Simulation summary

With HSE, we obtain for Re_{Cu} in CuSiO3 (space group P21/m) (substitution level 1/6) (remark: not the ground state) a calculated widest gap near the Fermi level of 2.228 eV, a calculated gap between filled and empty levels of 0.497 eV, a net spin moment of the cell of 8 μB and a largest spin moment on one atom of 3.481 μB. In experiments on undoped CuSiO3 (dehydrated dioptase, R-3), the band gap is 3.52 eV (powder, 300 K, UV-VIS reflectance). Calculations on Sb substituting for Zn (site 2 of 3) in Mg3Zn3S4Se2 (space group P3m1) (1 in 12) with AM05 (remark: doubtful) yield a calculated widest gap near the Fermi level of 0.666 eV. Calculations on Ba2MgF6 (space group P-3m1) with vdW-DF3-opt2 yield a calculated widest gap near the Fermi level of 7.483 eV and a calculated gap between filled and empty levels of 7.483 eV. Calculations on Na3Ba3SbBi2 (space group P31m) with GGA-PBEsol yield a calculated widest gap near the Fermi level of 0.604 eV and a calculated gap between filled and empty levels of 0.604 eV. With r²SCANh, we obtain for neutral Cs_{i} in Cs3PS3 (space group R3m) (56-atom simulation cell) a calculated widest gap near the Fermi level of 1.531 eV, a calculated gap between filled and empty levels of 1.314 eV, a net spin moment of the cell of 1 μB and a largest spin moment on one atom of 0.230 μB. With HSE06+D3(BJ), we obtain for Cd_{Ga} in 2H-GaS (substitution level 1/16) (remark: doubtful: the cell isn't fully relaxed) a calculated widest gap near the Fermi level of 1.589 eV, a calculated gap between filled and empty levels of 0.000 eV, a net spin moment of the cell of 1 μB and a largest spin moment on one atom of 0.093 μB. As measured, undoped GaS (P63/mmc) has a band gap of 2.55 eV (derivative of transmittance and reflectance spectra). With GW (G0W0@PBEsol), we obtain for Na2LiRhH6 (space group P-3m1) a calculated widest gap near the Fermi level of 4.644 eV and a calculated gap between filled and empty levels of 4.644 eV. With HSE, we obtain for Rb_{Cs} in CsAlTe3 (space group P21/c) (substitution level 1/8) a calculated widest gap near the Fermi level of 2.220 eV and a calculated gap between filled and empty levels of 2.220 eV. With r²SCAN+D3(BJ)-ATM, we obtain for chalcopyrite ZnSiN2 a calculated widest gap near the Fermi level of 3.781 eV and a calculated gap between filled and empty levels of 3.781 eV. Calculations on neutral V_{O} (4-fold site) in Ca2PtO4 (space group Cmmm) (28-atom simulation cell) with GW (G0W0@r²SCAN) (remark: doubtful) yield a calculated widest gap near the Fermi level of 2.129 eV. With TASK, we obtain for As_{C} in Sc4C3 (space group I-43d) (substitution level 1/12) a calculated widest gap near the Fermi level of 0.680 eV and a calculated gap between filled and empty levels of 0.000 eV. Calculations on Pb substituting for Lu in fergusonite LuNbO4 (space group C2/c) (1 in 4) with HSE (remark: doubtful: a missing or small moment may come from starting with too little spin, or none) yield a calculated widest gap near the Fermi level of 2.835 eV and a calculated gap between filled and empty levels of 0.000 eV. Calculations on Cu_{Cd} in CdZn3S2Se2 (space group Cm) (substitution level 1/4) with HSE yield a calculated widest gap near the Fermi level of 2.202 eV. Calculations on neutral S_{i} in BaScAuS3 (space group Cmcm) (36-atom simulation cell) with r²SCAN yield a calculated widest gap near the Fermi level of 1.682 eV and a calculated gap between filled and empty levels of 1.682 eV. With HSE, we obtain for Sb_{P} in K3BP2 (space group C2/c) (substitution level 1/8) a calculated widest gap near the Fermi level of 2.269 eV and a calculated gap between filled and empty levels of 2.269 eV. With HSE, we obtain for NaRa2O6At (space group Fm-3m) a calculated widest gap near the Fermi level of 3.098 eV and a calculated gap between filled and empty levels of 2.552 eV. Calculations on CdZn2SeTe2 (space group Cm) with HSE yield a calculated widest gap near the Fermi level of 1.659 eV and a calculated gap between filled and empty levels of 1.659 eV. With r²SCAN, we obtain for Zn_{Al} (site 4 of 4) in InGa3Al4N8 (space group P3m1) (substitution level 1/12) a calculated widest gap near the Fermi level of 1.696 eV and a calculated gap between filled and empty levels of 0.000 eV. With GGA-PBEsol, we obtain for neutral V_{Mg} in BaMg2S3 (space group Immm) (30-atom simulation cell) a calculated widest gap near the Fermi level of 1.877 eV and a calculated gap between filled and empty levels of 0.000 eV. Calculations on ThFe4P12 (space group Im-3) with DD-r²SCANH yield a calculated widest gap near the Fermi level of 0.990 eV and a calculated gap between filled and empty levels of 0.990 eV. With B3PW91, we obtain for Ge_{C} in RbCuC2 (space group P42/mmc) (substitution level 1/16) a calculated widest gap near the Fermi level of 2.518 eV and a calculated gap between filled and empty levels of 2.518 eV. Calculations on Cl_{S} in zinc-blende HgS (substitution level 1/16) with HSE yield a calculated widest gap near the Fermi level of 0.348 eV and a calculated gap between filled and empty levels of 0.000 eV. As measured, HgS (F-43m) has an optical gap of 0.54 eV (film, absorption edge from transmission and reflection). Calculations on S_{O} (next to 1 Cu and 2 Ta) in CuTaO3 (space group C2/m) (dopant: S, 4.17%) with PBEsol0+SOC yield a calculated widest gap near the Fermi level of 3.342 eV and a calculated gap between filled and empty levels of 3.342 eV. Measurements on undoped CuTaO3 (R-3c) find a band gap of 2.23 eV (powder, diffuse reflectance). Calculations on HfZr2SnSe8 (space group P-3m1) with RS-DDH yield a calculated widest gap near the Fermi level of 0.891 eV and a calculated gap between filled and empty levels of 0.891 eV. Calculations on neutral V_{Cl} in TlCdCrCl6 (space group P312) (27-atom simulation cell) with PBE0-1/3 (remark: doubtful) yield a calculated widest gap near the Fermi level of 4.017 eV. Calculations on In2Ga6P7As (space group Cm) with LDA yield a calculated widest gap near the Fermi level of 0.884 eV and a calculated gap between filled and empty levels of 0.884 eV. Calculations on neutral V_{Ga} (4-fold site) in In2Ga4N5As (space group P3) (36-atom simulation cell) with DD-r²SCANH (remark: doubtful) yield a calculated widest gap near the Fermi level of 0.884 eV. Calculations on ilmenite LiNbO3 with r²SCAN0 yield a calculated widest gap near the Fermi level of 6.739 eV and a calculated gap between filled and empty levels of 6.739 eV. In the lab, LiNbO3 (R3c) shows an optical gap of 3.7 eV (single crystal). With M08-HX, we obtain for Mn_{Cu} in alpha-CuGaO2 (dopant: Mn, 7.69%) (remark: doubtful) a calculated widest gap near the Fermi level of 3.527 eV. Experimentally, undoped CuGaO2 (R-3m) has a band gap of 2.55 eV (powder, optical absorption). With r²SCAN, we obtain for In_{Zr} in m-ZrO2 (substitution level 1/16) a calculated widest gap near the Fermi level of 4.021 eV and a calculated gap between filled and empty levels of 0.000 eV. Measurements on undoped ZrO2 (monoclinic, P21/c) find a band gap of 5.83 eV (direct). With r²SCAN, we obtain for orthorhombic perovskite KNbO3 a calculated widest gap near the Fermi level of 2.499 eV and a calculated gap between filled and empty levels of 2.499 eV. Calculations on InAl4P4Sb (space group R3m) with r²SCAN-L yield a calculated widest gap near the Fermi level of 0.624 eV and a calculated gap between filled and empty levels of 0.624 eV.